First-principles data

compound & space group & system & theory & remark & result & expt. \\
\hline
Mo1 V3 & Fm-3m, no. 225 & - & DFT (PBEsol) & without LO-TO splitting & highest Γ-point phonon frequency 290 cm-1 & - \\
2H-InAs & - & - & revTPSS & - & volume per atom 28.6 Å³ per atom & InAs (F-43m): volume 27.79 Å³/atom (diffraction) \\
Mo1 Se2 Te2 W1 & P3m1, no. 156 & ε_[1-100] = -1.6%, uniaxial & PBE+D3(BJ) & - & volume per atom 21.7 Å³ per atom & - \\
CoPt2Si6 & I4/mmm & - & revPBE & - & volume per atom 15.3 Å³ per atom & - \\
Al1 Ba4 Ga3 H4 Si4 & P3m1, no. 156 & - & DFT (PBE) & doubtful: it includes the strain energy of another functional's geometry & formation energy per atom -0.43 eV/atom & - \\
SrBaTi2O6 & P4/mmm & +2% biaxial strain in the (001) plane & DFT (PBEsol) & - & strain component in the direction normal to (001) -1.204 % & - \\
Ruddlesden-Popper Ba2SnO4 & I4/mmm & -3.6% biaxial strain in the (001) plane & rigid-ion Morse (force field) & - & volume per atom 15.6 Å³ per atom & unstrained Ba2SnO4 (I4/mmm): volume 16.17 Å³/atom (diffraction) \\
Al1 Bi1 S4 Zn1 & I-4, no. 82 & - & HSE06@PBE & - & calculated band gap 1.64 eV & - \\